Computed values

formula	symmetry	case	functional	remark	result	measured
tetragonal AgIn2PSe2	I-4m2	(001) biaxial strain, ε = +1%	DFT-PBEsol	-	calculated band gap 0.00 eV	-
tetragonal GaMnV	I4mm	uniaxial strain ε = -0.75% along [001]	PET-OMat-S (machine-learned potential)	-	volume 12.8 Å³ per atom	-
tetragonal GaMoNbSc	P4mm	(110) biaxial strain, ε = -0.5%	PBEsol+DMFT	-	largest lasting moment of a d shell in the paramagnet 0.103 μB; largest instantaneous moment of a d shell 1.735 μB; mass enhancement of the quasiparticles 1.084	-
hexagonal GeSb4Te7	-	uniaxial strain ε = +1.6% along [1-100]	DFT (LDA)	-	lowest optical phonon at the zone centre (negative if imaginary) 19.70 cm⁻¹	-
tetragonal AlGa2Ir3	P4/mmm	-	PBEsol+SOC	-	density of states within about 0.2 eV of the Fermi level 0.346 states/eV per atom	-
SrOBr	C2/m	at 6 GPa	rVV10	without LO-TO splitting	highest zone-center phonon 754 cm⁻¹	-
hexagonal AsSn	P63/mmc	-	DFT-PBEsol	-	resistivity times mean free path, ρλ (along c) 12.38 10⁻¹⁶ Ω m²	-
tetragonal Bi3GaHf2	P-4m2	(001) biaxial strain, ε = -1.5%	DFT-r2SCAN	-	volume 23.6 Å³ per atom	-
cubic HNTi	F-43m	-	SevenNet-0 (machine-learned potential)	-	lowest optical phonon at the zone centre (negative if imaginary) 335.4 cm⁻¹	-
tetragonal AlAuS2	I4/mcm	-	DFT-HSE06	without LO-TO splitting	highest zone-center phonon 494 cm⁻¹	-
cubic InSe	F-43m	-	rVV10	-	volume 35.9 Å³ per atom	-
cubic CuTi3	Pm-3n	-	HISS+SOC	-	volume 15.3 Å³ per atom	CuTi3 (P4/mmm): volume = 15.53 Å³/atom (diffraction)